Within r2SCAN meta-GGA, Sr₂HfTiO₆ (#12) is found to have a density of 6.465 g/cm³, a mean distance to the nearest neighbour of 2.095 Å, a lattice constant a of 9.776 Å, a lattice constant b of 5.651 Å, a lattice constant c of 5.677 Å and a β of the conventional cell of 125.4 °.

theta-Ni2Si (P63/mmc) was studied in DFT (PBE), where its density equals 7.299 g/cm³, its mean distance to the nearest neighbour equals 2.338 Å, its lattice constant a equals 3.913 Å, its lattice constant c equals 4.992 Å and its mean distance from the Si site to its 11 nearest neighbours equals 2.478 Å. Experiment gives it a density of 7.88 g/cm³ (θ, hexagonal, X-ray) and a = 3.797, c = 4.898 Å (NiAs type, high-temperature phase, above 1214 C).

Within DFT (PBE), antiperovskite Ti₃AlN (under uniaxial strain of -1.5% in the [110] direction) is found to have a density of 4.373 g/cm³, a mean distance to the nearest neighbour of 2.221 Å, a shortest distance from Al to its first shell of neighbours of 2.875 Å, a longest distance from Al to its first shell of neighbours of 2.928 Å and a mean transverse strain of 0.595 %.

Within DFT (PBE), RbKLa₂S₄ (#12) is found to have a density of 3.628 g/cm³, a mean distance to the nearest neighbour of 3.018 Å, a lattice constant a of 15.26 Å, a lattice constant b of 4.314 Å, a lattice constant c of 7.475 Å and a β of the conventional cell of 99.34 °.

BaSrHfTiO₆ (#216) was studied in DFT (PBE), where its density equals 6.708 g/cm³, its mean distance to the nearest neighbour equals 2.176 Å, its lattice constant a equals 8.153 Å and its mean distance from the Ti site to its 6 nearest neighbours equals 1.986 Å.

Within DFT (PBE), CdHgTe₂ (#160) is found to have a density of 6.450 g/cm³, a mean distance to the nearest neighbour of 2.872 Å, a lattice constant a of 4.698 Å, a lattice constant c of 22.96 Å and a shortest distance from Hg to another atom of 2.877 Å.

Within DFT-LDA, rock salt TaC is found to have a density of 14.93 g/cm³, a mean distance to the nearest neighbour of 2.206 Å, a lattice constant a of 4.411 Å and a mean distance from the Ta site to its 6 nearest neighbours of 2.206 Å. Experimentally, TaC (Fm-3m) has a density of 14.3 g/cm³ (298 K) and a = 4.454 Å (NaCl type, powder, 300 K, X-ray diffraction).

Within DFT (PBE), Ta (Fm-3m) is found to have a density of 16.00 g/cm³, a mean distance to the nearest neighbour of 2.984 Å, a lattice constant a of 4.220 Å and a mean distance from the Ta site to its 12 nearest neighbours of 2.984 Å. Measurements on Ta (Im-3m) find a density of 16.6 g/cm³ (bulk).

TaNbMoSi₆ (#17) (P2221 atomic arrangement with 100% mixed pairs) was studied in DFT (PBEsol), where its density equals 7.087 g/cm³, its mean distance to the nearest neighbour equals 2.550 Å, its lattice constant a equals 4.730 Å, its lattice constant b equals 6.536 Å and its lattice constant c equals 8.160 Å.

Within PBE+D3(BJ), H₄AlNF₄ (#140) is found to have a density of 2.410 g/cm³, a mean distance to the nearest neighbour of 1.418 Å, a lattice constant a of 5.110 Å, a lattice constant c of 12.77 Å and a mean distance from the Al site to its 6 nearest neighbours of 1.824 Å. In the lab, it shows a = 5.078, c = 12.715 Å.

TaZrSe₃Te (#156) was studied in rev-vdW-DF2, where its density equals 7.073 g/cm³, its mean distance to the nearest neighbour equals 2.692 Å, its lattice constant a equals 3.620 Å, its lattice constant c equals 13.17 Å and its mean distance from the Zr site to its 6 nearest neighbours equals 2.699 Å.

BaAgAs (#194) was studied in DFT (PBEsol), where its density equals 6.635 g/cm³, its mean distance to the nearest neighbour equals 2.906 Å, its lattice constant a equals 4.566 Å, its lattice constant c equals 8.876 Å and its mean distance from the Ba site to its 12 nearest neighbours equals 3.446 Å. Experimentally, it has a = 4.607, c = 8.915 Å (powder XRD).